DFT results

A neutral Al vacancy (next to 8 Al and 4 Cu) in Al2Cu in Cmcm (36-atom cell, Al-rich) was studied in MACE-MPA-0 (machine-learned potential), where its formation energy equals 0.1 eV. Within PBE+D3(BJ), monoclinic HfS4Zr in C2/m, no. 12 is found to have a mean spacing of the layers of 5.731 Å. Within GGA-PBE, a neutral Ru vacancy in RuRhAl in I4mm (27-atom cell) is found to have a density of states within about 0.4 eV of the Fermi level of 1.096 states/eV per atom. Within PBEsol+D3(BJ), the (11-20) surface of wurtzite CdTe in P63mc (11.6 Å film) is found to have a computed band gap of 1.7 eV. Measurements on CdTe (P63mc) find a band gap of 1.47 eV (film, UV-Vis absorption). A substitutional In impurity at the Zn site (In_Zn) in rhombohedral AlO4ScZn in R3m, no. 160 (under -3% of biaxial strain in the (0001) plane (on the ordered crystal's own axes), 1 in 4) was studied in HSE03, where its computed widest gap near the Fermi level equals 3.595 eV and its computed gap between filled and empty levels equals 0.000 eV. A sheet of In2SeS in P3m1 (4 layers) was studied in PBE+D3(BJ) (remark: doubtful), where its ionization energy equals 5.9 eV. the (11-20) hexagonal ScY surface in P-6m2, no. 187 (10.3 Å film) was studied in GGA-PBEsol, where its work function equals 3.0 eV. Within PBE+D3(BJ), a neutral Te-on-Bi antisite in a sheet of BiSbTe3 (20-atom cell) is found to have a work function of 4.8 eV.